Calculated properties

Calculations on MgGeB₂O₆ [R-3] with r²SCAN yield an average volume per atom of 8.7 A^3/atom. With r²SCAN, we obtain for LaYCu2Sn2 [P3m1] an average volume per atom of 23.2 A^3/atom. With HSE06, we obtain for Ta₂SrO₆ [C2/m] an average volume per atom of 14.7 A^3/atom. In the lab, Ta2SrO6 (Pnma) shows a volume of 13.12 Å³/atom (diffraction). Calculations on KB₃Se₅ [Pna2₁] with r²SCAN yield an average volume per atom of 24.2 A^3/atom. With r2SCAN+U, we obtain for CuZnTiO4 [Imma] an average volume per atom of 10.8 A^3/atom. With r2SCAN+rVV10, we obtain for (C₂H₆)(CH₄)(HCl)₂(PCl₂F) [P1] an average volume per atom of 14.0 A^3/atom. With r²SCAN, we obtain for Sr3In(BO3)3 [R-3] an average volume per atom of 12.3 A^3/atom. With r2SCAN+U, we obtain for Hf₂Fe₄PbSr₄Ba₄O₁₆Br₆ [P-4m2] an average volume per atom of 18.6 A^3/atom. Calculations on SbTe₅ [R-3m] with rev-vdW-DF2 yield an average volume per atom of 32.0 A^3/atom. Calculations on AlZn₂Rh [Fm-3m] with r²SCAN yield an average volume per atom of 13.7 A^3/atom. Calculations on MnCd₃O₄ [Pm-3m] with r2SCAN+U yield an average volume per atom of 12.6 A^3/atom. Calculations on ZnCdMg₂Si₃As₆S [P1] with r2SCANh yield an average volume per atom of 22.9 A^3/atom.